According to PET-OMat-S (machine-learned potential), Ag5Pd3 in I4/mmm has a frequency of the lowest Γ-point optical mode (negative values denote imaginary frequencies) of 72.33 1/cm.

At the MACE-MPA-0 (machine-learned potential) level, ScTlSeTe in R3m shows a frequency of the lowest Γ-point optical mode (negative values denote imaginary frequencies) of 40.13 1/cm.

At the GGA-PBE level, Co7Hg5C3 in Pmma shows an average volume per atom of 13 Å³ per atom.

According to GGA-PBEsol, ScTaPd6 in P4/mmm (uniaxial strain ∥ [110]: +3%) (remark: doubtful) has a density of states within about 0.2 eV of the Fermi energy of 0.253 states/eV per atom.

At the GGA-PBE level, TaWMoN3 in R3 (-0.75% (0001) biaxial strain) shows a frequency of the lowest Γ-point optical mode (negative values denote imaginary frequencies) of 159.9 1/cm.

According to DFT-LDA, ScBa2TaO6 in Pmmm (cell parameters taken from ScPb2TaO6) (remark: doubtful) has a direction-averaged hole mass mh (harmonic mean) of 0.710 m0.

At the DFT-LDA level, α-Cr (pressurized to 3 GPa) shows an average volume per atom of 11 Å³ per atom. Experiment gives Cr (Im-3m) at ambient pressure a volume of 11.99 Å³/atom (diffraction).

At the GGA-PBEsol level, ordered In0.8Al0.2P in R3m shows a direction-averaged hole mass mh (harmonic mean) of 0.173 m0.

According to PET-MAD-S 1.6 (machine-learned potential), Pd8PI in P-4 (-2% uniaxial strain along [110]) has an E_strained − E_unstrained of 2.428 meV per atom and a uniaxial stress (tension positive) of -2.335 GPa.

According to PBE+U, Ba2VGa3O8 in P21 has a cell parameter a of 5.546 Å, a b of 9.363 Å, a cell parameter along the c axis of 8.977 Å and a lattice angle β of the conventional cell of 93.00 °.

At the MACE-MPA-0 (machine-learned potential) level, Li2AuGa in F-43m shows an average volume per atom of 15 Å³ per atom. Experimentally, it has a volume of 14.81 Å³/atom (diffraction).

At the GGA-PBE level, ZrVW in Imma ((010) biaxial strain, ε∥ = +2.4%, ε⊥ = 0) shows a theoretical band-gap energy of 0.0 eV.

At the MACE-MPA-0 (machine-learned potential) level, Mg3STe2 in P-3m1 shows an isotropic shear modulus μ (Hill approximation) of 27.58 GPa, a Hill Young's modulus EH of 69.92 GPa, an elastic stiffness coefficient c11 of 83.73 GPa, an elastic stiffness coefficient c12 of 34.03 GPa, an elastic stiffness coefficient c13 of 30.78 GPa and an elastic stiffness coefficient c33 of 93.21 GPa.

According to GGA-PBE, ordered CdIn0.5Al1.5O4 in Cm (+3% (001) biaxial strain) has an electron effective mass m* of 0.26 m0.

At the SevenNet-l3i5 (machine-learned potential) level, Mg6As2BiSb in Aem2 shows an enthalpy of formation of -0.4 eV/atom.

According to PBE+U, Mg3FeCr8O16 in Cm has a max. atomic spin moment ms of 3.710 μ_B.

At the GGA-PBE level, AlB3N4 in P3m1 (-2% biaxial strain in the (11-20) plane) shows an electron effective mass m* of 0.69 m0.

According to GGA-PBE, MgZnW2O8 in P2 (+1% biaxial strain in the (001) plane) has a direction-averaged hole mass mh (harmonic mean) of 2.454 m0, an E_strained − E_unstrained of 1.290 meV per atom and an average in-plane stress (tensile positive) of 2.031 GPa.

At the MACE-MPA-0 (machine-learned potential) level, ordered InP0.5Sb0.5 in P3m1 shows an average volume per atom of 31 Å³ per atom.

According to PET-OMat-S (machine-learned potential), CdMn2GeO6 in P-3m1 (remark: doubtful: it relaxed to a cell whose proportions differ from the given one's by over 8%) has a frequency of the lowest Γ-point optical mode (negative values denote imaginary frequencies) of 67.68 1/cm.

At the r²SCAN+rVV10 level, MoSnS4 in P2/m shows a density of 4.540 g/cm³, an average nearest-neighbor distance of 2.443 Å, a cell parameter a of 5.631 Å, a b of 3.458 Å, a cell parameter along the c axis of 6.445 Å and a lattice angle β of the conventional cell of 91.69 °.

At the GGA-PBEsol level, NaAgCl2 in P4/mmm shows a cell parameter a of 3.892 Å, a cell parameter along the c axis of 5.487 Å, a density of 4.031 g/cm³, an average nearest-neighbor distance of 2.744 Å, a shortest Na–X distance (X in the first shell) of 2.744 Å and a longest center-to-vertex distance in the Na coordination polyhedron of 2.752 Å.

At the WC level, B2 CoGa in Pm-3m (+1% (110) biaxial strain) shows a density of states within about 0.2 eV of the Fermi energy of 0.645 states/eV per atom and a mean carrier speed at the Fermi energy of 2.640 10⁵ m/s.

At the BLYP level, Co3In2Te2 in R-3m (spins antiparallel between neighbouring (0001) planes) shows a total magnetic moment per atom of 0.0 μ_B/atom.